First-principles data

| Compound | Symmetry | Method | Remark | Maximum zone-center phonon frequency (no LO-TO splitting) [cm⁻¹] | experiment |
|---|---|---|---|---|---|
| NaNi(SO4)F·2H2O | P21/m | r2SCAN+U | without LO-TO splitting | 3596 | - |
| Sb2SiTe4 | R-3m | r2SCAN+rVV10 | has imaginary modes; without LO-TO splitting | 231 | - |
| monoclinic WTeSe | #12 | r2SCAN+rVV10 | without LO-TO splitting | 296 | - |
| monoclinic TeO<sub>2</sub> | #15 | r2SCAN+rVV10 | without LO-TO splitting | 699 | TeO2 (alpha-TeO2 tetragonal, P41212): highest zone-centre phonon 784 cm⁻¹ (single crystal, polarized Raman) |
| BaNd2Sc2O7 | P42/mnm | r2SCAN meta-GGA | without LO-TO splitting | 711 | - |
| tetragonal AgBiOSe | #129 | r2SCAN meta-GGA | without LO-TO splitting | 411 | - |
| tetragonal Co<sub>4</sub>Ga<sub>3</sub>Al | #123 | r2SCAN meta-GGA | without LO-TO splitting | 378 | - |
| triclinic Rb<sub>4</sub>CuSi<sub>2</sub>O<sub>7</sub> | #2 | r2SCAN meta-GGA | without LO-TO splitting | 1013 | - |
| monoclinic Ag<sub>3</sub>BiF<sub>7</sub> | #8 | r2SCAN meta-GGA | without LO-TO splitting | 440 | - |
| monoclinic NiPtS<sub>4</sub> | #10 | r2SCAN+rVV10 | without LO-TO splitting | 370 | - |
| tetragonal In<sub>2</sub>TeS<sub>2</sub> | #109 | r2SCAN+rVV10 | without LO-TO splitting | 349 | - |
| B2 ErZn | - | r2SCAN meta-GGA | without LO-TO splitting | 138 | - |